Simulation summary

Q: What does r2SCAN meta-GGA give for Pd3HgTlPb (P-6m2)?
A: The volume is 21.5 Å³/atom.

Task: estimate the GGA-PBEsol result for VTa$_3$BC$_3$ (#63).
Answer: volume 10.5 Å³/atom

Task: estimate the r2SCAN meta-GGA result for ScUC$_2$ (#166).
Answer: volume 14.5 Å³/atom

Experimentally, SmVO4 (I41/amd) has a volume of 13.89 Å³/atom (diffraction).
Q: What does r2SCAN meta-GGA give for scheelite-type samarium vanadate?
A: The volume is 12.4 Å³/atom.

Task: estimate the r2SCAN meta-GGA result for Al$_{20}$V$_2$Th (#227).
Answer: volume 16.4 Å³/atom

Q: What does r2SCAN+rVV10 give for CaLaRu4Be4 (P4/mmm)?
A: The volume is 15.8 Å³/atom.

Q: What does r2SCAN meta-GGA give for RbLiHfSe3 (Cmcm)?
A: The volume is 25.8 Å³/atom.

Task: estimate the r2SCAN+rVV10 result for GaNaSeS (#69).
Answer: volume 21.2 Å³/atom

Q: What does r2SCAN meta-GGA give for MgLiCl$_3$ (#161)?
A: The volume is 19.9 Å³/atom.

Q: What does rev-vdW-DF2 give for Al$_2$Mg$_2$Se$_5$ (#164)?
A: The volume is 23.4 Å³/atom.

Task: estimate the r2SCAN meta-GGA result for ordered Mg$_{0.8}$Zn$_{0.2}$Te (#160).
Answer: volume 32.7 Å³/atom

Q: What does r2SCAN meta-GGA give for SnTeF$_6$ (#43)?
A: The volume is 15.9 Å³/atom.

Q: What does r2SCAN meta-GGA give for Ir$_2$PtSrO$_6$ (#65)?
A: The volume is 12.2 Å³/atom.

Task: estimate the GGA-PBE result for TlCa$_5$Ge$_2$ (#140).
Answer: volume 29.6 Å³/atom

Q: What does HSE06 hybrid DFT give for Mg3H4F2 (C2/m)?
A: The volume is 15.2 Å³/atom.

Q: What does HSE06 hybrid DFT give for Na2TiO3 (C2/m)?
A: The volume is 11.1 Å³/atom.

Experimentally, BeI2 (Ibam) has a volume of 34.29 Å³/atom (diffraction).
Task: estimate the r2SCAN+rVV10 result for alpha-beryllium iodide.
Answer: volume 34.0 Å³/atom

Task: estimate the r2SCAN meta-GGA result for SrAu2Zn2 (I4/mmm).
Answer: volume 21.4 Å³/atom

Measurements on SrPbO3 (Pnma) find a volume of 14.54 Å³/atom (diffraction).
Task: estimate the HSE06 hybrid DFT result for strontium plumbate (SrPbO$_3$) (#148).
Answer: volume 15.8 Å³/atom

Task: estimate the r2SCAN meta-GGA result for HfTiMo2 (Fm-3m).
Answer: volume 16.9 Å³/atom

Q: What does r2SCAN meta-GGA give for Li2NiH4 (P4/mmm)?
A: The volume is 8.1 Å³/atom.

Experiment gives K2O (Fm-3m) a volume of 22.22 Å³/atom (diffraction).
Task: estimate the r2SCAN+rVV10 result for potassium monoxide (K$_2$O) (#62).
Answer: volume 19.2 Å³/atom

In the lab, AlBiCl6 (P21/c) shows a volume of 29.79 Å³/atom (diffraction).
Q: What does r2SCAN+rVV10 give for AlBiCl$_6$ (#14)?
A: The volume is 28.4 Å³/atom.

Task: estimate the rev-vdW-DF2 result for TaSiSb (P4/nmm).
Answer: volume 18.3 Å³/atom